When RbKSnCl6 in I-4 is calculated with PET-OMAD-S+D3(BJ) (machine-learned potential), the bulk modulus is 19 GPa.

We ran DFT (LDA) on Ba2CoAu in R3m (remark: doubtful: it includes the strain energy of another functional's geometry) and found that its energy of formation is 0.04 eV per atom.

When C28H12F4N4O2S2 in P-1 (P = 4 GPa) is calculated with rVV10 (remark: doubtful: the cell isn't fully relaxed), the volume is 9.4 Å³ per atom. In experiments on C28H12F4N4O2S2 (P-1) at ambient pressure, the volume is 11.58 Å³/atom (298 K, diffraction).

We ran DFT-PBEsol on Sn4Ge3Si3 in Imm2 (-4.5% biaxial strain in the (001) plane, other dimensions held) and found that its density of states within about 0.2 eV of the Fermi level is 0.104 states/eV per atom, its energy relative to the unstrained cell is 52.19 meV/atom and its mean in-plane stress, positive in tension is -7.624 GPa.

When 2H-tungsten(IV) selenide in P6_3/mmc (+1.12% [1-100]/[11-20] shear strain) is calculated with GFN1-xTB (tight binding) (remark: doubtful), the mean electron mass is 0.57 electron masses.

We ran WC on BaBiO3 in Pm-3m (at 4 GPa) and found that its density of states within about 0.2 eV of the Fermi level is 0.162 states/eV per atom.

We ran WC on HfNi3Si4 in Pm (-4.5% biaxial strain parallel to (010)) and found that its density of states within about 0.2 eV of the Fermi level is 0.465 states/eV per atom.

When AuPF6 in F-43m is calculated with mTASK, the mean electron mass is 0.73 electron masses.

We ran hybrid DFT (HSE06) on tin(IV) oxide in Fd-3m and found that its lattice constant a is 8.931 Å, its density is 5.620 g/cm³, its mean distance to the nearest neighbour is 2.091 Å, its shortest distance from O to its first shell of neighbours is 2.091 Å and its longest distance from O to its first shell of neighbours is 2.091 Å. Measurements on SnO2 (cassiterite, P42/mnm) find a density of 6.99 g/cm³ (pure material).

When TiVB2 in Amm2 is calculated with TM, the calculated band gap is 0.00 eV.

When ZrPdSi in P-62m is calculated with PET-OMat-S (machine-learned potential), the bulk modulus is 150 GPa.

We ran rev-vdW-DF2 on SeBr3 in Cm and found that its volume is 30.9 Å³ per atom.

We ran PET-MAD-S 1.6 (machine-learned potential) on CuBGeS4 in I-4 and found that its elastic constant C44 is 53.43 GPa, its Poisson's ratio (Hill average) is 0.274, its longitudinal speed of sound in a polycrystal is 5.526 km/s, its transverse speed of sound in a polycrystal is 3.083 km/s and its elastic Debye temperature is 390.0 K.

When VMn3Se6 in R-3 is calculated with DFT (r2SCAN), the density of states within about 0.2 eV of the Fermi level is 0.489 states/eV per atom, the spin polarisation near the Fermi level is 99.98 % and the largest spin moment on one atom is 4.127 μB.

When Mn2Ga3 in P4/m (spin polarisation off) is calculated with DFT (r2SCAN), the density of states within about 0.4 eV of the Fermi level is 0.923 states/eV per atom and the energy relative to the ferromagnetic start is 1018 meV per Mn atom.

We ran MACE-MPA-0 (machine-learned potential) on CrTi2NbN4 in R3m and found that its shear modulus (Hill average) is 118.1 GPa, its Young's modulus (Hill average) is 307.7 GPa, its elastic constant C11 is 419.3 GPa, its elastic constant C12 is 177.0 GPa, its elastic constant C13 is 198.3 GPa and its elastic constant C33 is 354.6 GPa.

We ran DFT (r2SCAN) on ordered Zr0.5Ti0.5O2 in P2/c (-3% biaxial strain parallel to (010)) and found that its calculated band gap is 3.59 eV. When unstrained Zr0.5Ti0.5O2 (alloy, Pbcn) is measured, the band gap is 3.65 eV (diffuse reflectance at room temperature).

When BeZn3Te3S in R3m is calculated with PET-OMAD-S (machine-learned potential), the bulk modulus is 56 GPa.

When AuAg in P2_1/m is calculated with MACE-MPA-0 (machine-learned potential), the volume is 18.0 Å³ per atom.

When Cs2AgAuSe2 in P-6m2 is calculated with PET-MAD-S 1.6 (machine-learned potential), the bulk modulus is 31 GPa.

When ordered GaP0.4As0.4Sb0.2 in R3m is calculated with DFT (r2SCAN), the lattice constant a is 4.012 Å, the lattice constant c is 49.25 Å, the density is 4.949 g/cm³ and the mean distance to the nearest neighbour is 2.419 Å.

When magnesium dicarbide in P4_2/mnm is calculated with PET-MAD-S 1.6 (machine-learned potential), the volume is 12.9 Å³ per atom.

When Cu2HgAl2S5 in Cm is calculated with DFT-PBEsol, the hole mass (harmonic mean over directions) is 0.454 m_e.

We ran rev-vdW-DF2 on carbon ditelluride in P6_3/mmc (remark: doubtful: it includes the strain energy of another functional's geometry) and found that its energy relative to the Ibam structure is 299.9 meV/atom.

When CrCo2PdN in P4/mmm (+1.6% uniaxial strain along [001]) is calculated with DFT (r2SCAN), the volume is 11.4 Å³ per atom.

We ran PET-OMat-S (machine-learned potential) on CaAg2 in P6/mmm and found that its energy of formation is -0.28 eV per atom. Experiment gives CaAg2 (Imma) a formation enthalpy of -72 kJ/mol (by solution calorimetry).

When COSe in R3m (P = 1 GPa) is calculated with HSE06+D3, the lattice constant a is 6.233 Å, the lattice constant c is 5.892 Å, the density is 2.688 g/cm³, the mean distance to the nearest neighbour is 1.339 Å, the shortest distance from C to its first shell of neighbours is 1.159 Å and the longest distance from C to its first shell of neighbours is 1.159 Å.

When RbPH in P1 (on the lattice of CsPH) is calculated with DFT-PBEsol, the mean electron mass is 0.52 electron masses.

We ran RPA@PBEsol on PtNi in R-3m (spin polarisation off) (remark: doubtful: it includes the strain energy of another functional's geometry) and found that its energy relative to the ferromagnetic start is 121.7 meV per Ni atom.

When strontium hafnium selenide in Amm2 (constrained to the BaHfSe3 lattice) is calculated with hybrid DFT (HSE06), the onset of strong absorption (10 per μm) is 2.034 eV, the reflectance at 589 nm is 31.63 %, the refractive index at 589 nm is 3.470, the extinction coefficient at 589 nm is 0.568, the refractive index at 193 nm is 1.815 and the extinction coefficient at 193 nm is 1.379.

When HfZr2STe5 in Cm (+0.5% biaxial strain in the (001) plane) is calculated with r2SCAN+D3(BJ), the density of states within about 0.2 eV of the Fermi level is 0.170 states/eV per atom, the energy relative to the unstrained cell is 0.180 meV/atom and the mean in-plane stress, positive in tension is 0.257 GPa.

When BeAs2 in P2_1/c (P = 5 GPa) is calculated with PBEsol0, the calculated smallest direct gap is 2.093 eV.